Calculated properties

PET-OMAD-S (machine-learned potential) run on cubic Rb3Bi (space group Fm-3m), -0.8% uniaxial strain along [110] finished: mean atomic volume = 44 Å³/atom
LDA run on xanthoconite (Ag3AsS3), -3% strain applied along the [001] axis finished: mean atomic volume = 20 Å³/atom; vs experimental value: unstrained Ag3AsS3 (C2/c): volume 21.53 Å³/atom (diffraction)
SevenNet-0 (machine-learned potential) run on trigonal gadolinium lutetium oxide (GdLuO3) (space group P3m1) finished: lowest ω_opt(Γ) (< 0 if imaginary) = 93.68 cm^-1
PBE+U run on orthorhombic SnGeO4 (space group Pmn2_1) finished: directionally averaged hole effective mass (harmonic mean) = 1.540 m_0
HSE06@PBE run on In5Ga3Se8 (space group P3m1) finished: computed bandgap energy = 1.0 eV
TPSS run on orthorhombic In3GaAsSb3 (space group Pmm2), under +3.6% shear between [100] and [010] finished: computed bandgap energy = 0.0 eV
PBE+D3(BJ) run on trigonal PtSTe (space group P3m1) finished: mean atomic volume = 20 Å³/atom
PBE run on rhombohedral barium cadmium fluoride (BaCdF4) (space group R-3m) (remark: without LO-TO splitting) finished: ω_max(Γ) = 320 cm^-1
PBE run on tetragonal barium ruthenium tantalum oxide (Ba2RuTaO6) (space group P4/mmm) finished: net magnetization = 0.1 Bohr magnetons per atom
PBEsol run on cubic lutetium bismuth aluminum oxide (LuBiAl2O6) (space group Fm-3m), 3 GPa finished: mean atomic volume = 10 Å³/atom
PET-OMat-S (machine-learned potential) run on trigonal gallium indium aluminum phosphide (Ga2InAlP4) (space group P3m1), P3m1 configuration, 10% heteroatomic pairs finished: total energy with respect to the P3m1 configuration with 40% unlike-atom pairs = -1.118 meV per atom
r²SCAN run on Ge8S2Se5Te (space group Pm), +1% uniaxial strain along [100] finished: directionally averaged hole effective mass (harmonic mean) = 0.426 m_0